## Sc₅Si₄(302) surface (P4₁2₁2)
r²SCAN results
work function Φ: 3.70 eV

## HfNiSi (Pnma)
r²SCAN results
G: 115 GPa
Young's modulus of elasticity: 285 GPa

## Ba₂Li₂Zn₁₅ (R3̄m)
r2SCAN+rVV10 results
formation energy per atom: -0.18 eV atom⁻¹

## Mg3Pt2Al (Fd-3m)
r²SCAN results
formation energy per atom: -0.85 eV atom⁻¹

## Ge₄Ni₇ (Imm2)
r²SCAN results
crystallographic density Dx: 8.80 g cm⁻³
energy relative to competing phases: 26 meV/atom
atomisation energy per atom: 4.61 eV atom⁻¹
total DOS at the Fermi energy: 0.52 per eV per atom

## Gd₃O₆V (Cmc2₁)
r²SCAN results
crystallographic density Dx: 7.35 g cm⁻³
energy relative to competing phases: 67 meV/atom
atomisation energy per atom: 6.80 eV atom⁻¹

## CuGe₂P₃(133̄) surface (Cc)
r2SCAN+rVV10 results
surface energy γ: 1.07 J/m²

## Al₂LaPt₂(103) surface (P4/nmm)
r²SCAN results
surface energy γ: 1.28 J/m²

## Nb8CrRh23 (P4/mmm)
r²SCAN results
G: 151 GPa
Young's modulus of elasticity: 380 GPa

## Eu₂Pr(107) surface (I4/mmm)
r²SCAN results
surface energy γ: 0.62 J/m²

## Ru₄SiV₃(0001) surface (R3̄m)
r²SCAN results
surface energy γ: 2.53 J/m²

## Ca₃Fe₁₂O₄₈PbTi₁₆ (R3)
r2SCAN+U results
G: 104 GPa
Young's modulus of elasticity: 266 GPa

## KPdSn₃(112) surface (I4mm)
RPBE results
adsorption energy of intact CO₂ (RPBE): -0.10 eV

## CrCuS₄Zr (Imma)
r²SCAN results
formation energy per atom: -1.24 eV atom⁻¹

## C₄O₃Zr₈ (C2/m)
r²SCAN results
formation energy per atom: -1.72 eV atom⁻¹

## 312 MAX phase C₂GeTi₃(101̄1) surface
r2SCAN+rVV10 results
surface energy γ: 2.52 J/m²

## orthorhombic GdO₃Ti(301) surface
r²SCAN results
surface energy γ: 1.47 J/m²

## Ag₂CdLu(211) surface (Fm3̄m)
r²SCAN results
work function Φ: 3.69 eV

## Heusler Ni2TiGa (Fm-3m)
r²SCAN results
G: 56 GPa
Young's modulus of elasticity: 152 GPa

## chalcopyrite As₂MgSi, Si-site Sb (Sb_Si)
the study of a defect in HSE06 (with r2SCAN's lattice and size correction) results
donor ionisation energy EC − ED calculated with HSE06: 0.23 eV
deepest defect energy level above the VBM or below the CBM, whichever is closer (DFT-HSE06): 0.23 eV

## B₆CrSc₂ (P6/mmm), non-spin-polarized
r²SCAN results
atomic volume: 9.0 Å^3/atom
lab value: B6CrSc2 (Pbam): volume = 8.91 Å³/atom (diffraction)

## BaCd₂O₃ (Pmmn)
DD-r2SCANH with spin-orbit coupling results
difference between the lowest direct and fundamental band gaps (E_dir − Eg) in DD-r2SCANH: 0.73 eV

## wurtzite-derived N₃PZn₂
DD-RSH-CAM with spin-orbit coupling results
calculated Eg^dir − Eg (DD-RSH-CAM): 0.87 eV

## Al₂Mg₂Se₅(0001) surface (P3̄m1)
band alignment in G0W0 (on r2SCAN's bands) results
ionisation energy of the most stable surface (G₀W₀): 6.29 eV
E_vac − E_CBM (G_0W_0): 3.50 eV

## AsHfMn (Pnma)
r²SCAN results
crystallographic density Dx: 10.71 g cm⁻³
energy relative to competing phases: 5 meV/atom
atomisation energy per atom: 4.92 eV atom⁻¹
total DOS at the Fermi energy: 0.56 per eV per atom

## CaPtSi₃ (I4mm)
r²SCAN results
mean energy for a set of vacant lattice sites: 1.40 eV

## BaO₂Pb₂Te(100) surface (P2₁/m)
r2SCAN+rVV10 results
VBM depth below vacuum: 4.82 eV

## HfO₃Sr (Pnma), non-spin-polarized
r²SCAN results
formation energy per atom: -3.65 eV atom⁻¹
lab value: HfO3Sr (Pnma): formation enthalpy = -426.26 kcal/mol (298 K)

## Ba₃Rh₄Zn₄(110) surface (I4̄3m)
r²SCAN results
surface energy γ: 0.91 J/m²

## CdAu2SiSe2S2 (C2)
r2SCAN+rVV10 results
magnetization M: 0.00 μB/atom

## Pr₃S₂Si(001) surface (Immm)
r2SCAN+rVV10 results
work function Φ: 2.45 eV

## C₃NiU₂ (Pnma)
r²SCAN results
magnetization M: 0.00 μB/atom